DFT results

Within SevenNet-0 (machine-learned potential), Mg2CuAgAl2 (space group C2/m) is found to have an atomic volume of 17.2 Å³/atom.
Within HSE06, W4GeSi7 (space group P4mm) is found to have an atomic volume of 13.6 Å³/atom.
InAl3P3Bi (space group P3m1) was studied in GFN1-xTB (tight binding), where its atomic volume equals 25.9 Å³/atom.
RbLiWO4 (space group I-4) (under uniaxial strain of -3.6% in the [001] direction) was studied in PET-OMAD-S (machine-learned potential), where its atomic volume equals 18.1 Å³/atom.
hexagonal Al4SiC4 (under uniaxial strain of +0.75% in the [11-20] direction) was studied in PET-OMat-S (machine-learned potential), where its atomic volume equals 11.4 Å³/atom. In experiments on unstrained Al4SiC4 (P63mc), the volume is 11.20 Å³/atom (298 K, diffraction).
hcp iridium ((11-20) plane strained biaxially by +2.4%) was studied in PET-OMat-S (machine-learned potential), where its atomic volume equals 15.0 Å³/atom. In experiments on unstrained Ir (Fm-3m), the volume is 14.15 Å³/atom (diffraction).
TaWV2S8 (space group Pmm2) ((010) plane strained biaxially by +0.8%) was studied in r²SCAN+D3(BJ), where its atomic volume equals 18.4 Å³/atom.
MoAs2 (space group C2/m) (at 20 GPa) was studied in PET-OMAD-S (machine-learned potential), where its atomic volume equals 14.8 Å³/atom. When MoAs2 (C2) at ambient pressure is measured, the volume is 16.77 Å³/atom (diffraction).
Within LDA, MgY2F8 (space group C2/m) (under uniaxial strain of +1.5% in the [010] direction) is found to have an atomic volume of 12.4 Å³/atom.
Within r²SCAN, TiVMo2O6 (space group R3) ((0001) plane strained biaxially by +2.4%) (remark: doubtful: the cells may be in different spin or electronic states, so their differences needn't come from the stated change) is found to have an atomic volume of 10.8 Å³/atom.
Within r²SCAN, Rb2AcYTe3S (space group Pm) is found to have an atomic volume of 38.4 Å³/atom.
Within HSE06, Sc2RuNi (space group P4/mmm) (at 10 GPa) is found to have an atomic volume of 15.0 Å³/atom.
Within r²SCAN, V3B2 (space group P4/mbm) is found to have an atomic volume of 9.8 Å³/atom. Measurements on it find a volume of 10.02 Å³/atom (diffraction).
Within PBEsol, RbGaBr2Cl (space group P-1) is found to have an atomic volume of 34.6 Å³/atom.
Mg3ZnO4 (space group P-43m) was studied in r²SCAN, where its atomic volume equals 11.8 Å³/atom.
Cu7Ge (space group Fm-3m) was studied in r²SCAN, where its atomic volume equals 11.9 Å³/atom.
Within HISS+SOC, Cs4AgI3 (space group Cmmm) is found to have an atomic volume of 58.7 Å³/atom.
Within revTPSS, MgAuCuGa (space group F-43m) is found to have an atomic volume of 15.2 Å³/atom.
Within SevenNet-l3i5 (machine-learned potential), Yb2BiTe (space group R-3m) is found to have an atomic volume of 33.1 Å³/atom.
orthorhombic perovskite MgTiO3 (space group Pnma) was studied in rigid-ion Morse (force field), where its atomic volume equals 10.1 Å³/atom. In the lab, MgTiO3 (R-3) shows a volume of 10.25 Å³/atom (diffraction).
Within HSE06, Nb6Mo2WPt3 (space group Immm) is found to have an atomic volume of 16.6 Å³/atom.
Within revTPSS, GeNb2SiSb2 (space group P-4m2) is found to have an atomic volume of 18.3 Å³/atom.
Within HSE06, Rb2LiMoF6 (space group Fm-3m) is found to have an atomic volume of 14.8 Å³/atom.
Within HISS, Cd2SSe (space group I41/amd) ((001) plane strained biaxially by -0.75%) is found to have an atomic volume of 21.2 Å³/atom.
Within WC, YZr2N3 (space group I4/mmm) ((001) plane strained biaxially by -0.5%) is found to have an atomic volume of 12.5 Å³/atom.
Mg2AlBiO6 (space group R3) was studied in SevenNet-l3i5 (machine-learned potential), where its atomic volume equals 11.1 Å³/atom.
barium pyroarsenate (space group Imma) was studied in PBEsol, where its atomic volume equals 13.1 Å³/atom.
CuIr3 (space group Cmmm) was studied in BEEF-vdW, where its atomic volume equals 14.2 Å³/atom.
Au5Sn (space group C2/m) was studied in r²SCAN, where its atomic volume equals 18.4 Å³/atom. In the lab, Au5Sn (R32) shows a volume of 17.88 Å³/atom (diffraction).
KCoSe2 (space group R-3m) was studied in LDA, where its atomic volume equals 19.9 Å³/atom.
Ta2Mn3Si (space group R-3m) was studied in PBEsol, where its atomic volume equals 12.9 Å³/atom.
HgZn3SSe3 (space group Cm) was studied in r²SCAN, where its atomic volume equals 23.4 Å³/atom.